DFT results

compound  symmetry  case  method  result  experiment
C<sub>12</sub>H<sub>14</sub>Cl<sub>2</sub>N<sub>2</sub>O<sub>8</sub>  P-1, triclinic  under 1.5 GPa  HSE06+D3  cell parameter a 5.983 angstrom; unit cell dimension b 6.402 angstrom; unit-cell edge length c 9.550 angstrom; ρ<sub>calc</sub> 1.806 g/cm^3; mean NN distance 1.186 angstrom; minimum distance from H to its nearest neighbors 1.077 angstrom  C12H14Cl2N2O8 (P-1): a = 6.069, b = 6.726, c = 9.8 Å (single crystal, 120 K, single-crystal X-ray diffraction, on the paper's own axes)
W<sub>2</sub>Rh<sub>4</sub>CuNi  P4/nmm, tetragonal  -  DFT-r2SCAN  cell parameter a 3.854 angstrom; unit-cell edge length c 14.61 angstrom; ρ<sub>calc</sub> 13.79 g/cm^3; mean NN distance 2.654 angstrom  -
Co<sub>9</sub>ZnGa<sub>2</sub>  P4/mmm, tetragonal  under 4 GPa  DFT-PBEsol  cell parameter a 3.514 angstrom; unit-cell edge length c 10.52 angstrom; ρ<sub>calc</sub> 9.398 g/cm^3; mean NN distance 2.478 angstrom; minimum distance from Zn to its nearest neighbors 2.475 angstrom; longest center-to-vertex distance in the Zn coordination polyhedron 2.484 angstrom  -
MnIr<sub>8</sub>  I4/mmm, tetragonal  -  DFT-r2SCAN  cell parameter a 8.134 angstrom; unit-cell edge length c 3.831 angstrom; ρ<sub>calc</sub> 20.87 g/cm^3; mean NN distance 2.701 angstrom  -
Cd<sub>5</sub>Cu  Cmmm, orthorhombic  under 4 GPa  DFT-r2SCAN  cell parameter a 4.216 angstrom; unit cell dimension b 12.50 angstrom; unit-cell edge length c 4.234 angstrom; ρ<sub>calc</sub> 9.313 g/cm^3; mean NN distance 2.907 angstrom; minimum distance from Cu to its nearest neighbors 2.909 angstrom  -
La<sub>4</sub>PdO<sub>7</sub>  C2/m, monoclinic  -1% axial strain in the [001] direction  DFT-HSE06  cell parameter a 13.35 angstrom; unit cell dimension b 4.055 angstrom; unit-cell edge length c 9.257 angstrom; ρ<sub>calc</sub> 7.003 g/cm^3; mean NN distance 2.224 angstrom; minimum distance from Pd to its nearest neighbors 2.015 angstrom  La4PdO7 (C2/m): a = 13.469, b = 4.026, c = 9.448 Å (diffraction, on the paper's own axes)
Co<sub>10</sub>CuNi  Cm, monoclinic  -  DFT-PBEsol  cell parameter a 4.904 angstrom; unit cell dimension b 7.948 angstrom; unit-cell edge length c 6.520 angstrom; ρ<sub>calc</sub> 9.468 g/cm^3; mean NN distance 2.429 angstrom; β (conventional cell) 100.9 °  -
La2Sn2O7  Fd-3m  -  DFT-HSE06  cell parameter a 10.70 angstrom; ρ<sub>calc</sub> 6.795 g/cm^3; mean NN distance 2.143 angstrom; minimum distance from Sn to its nearest neighbors 2.077 angstrom; longest center-to-vertex distance in the Sn coordination polyhedron 2.077 angstrom  a = 10.697 Å (cubic pyrochlore, powder XRD)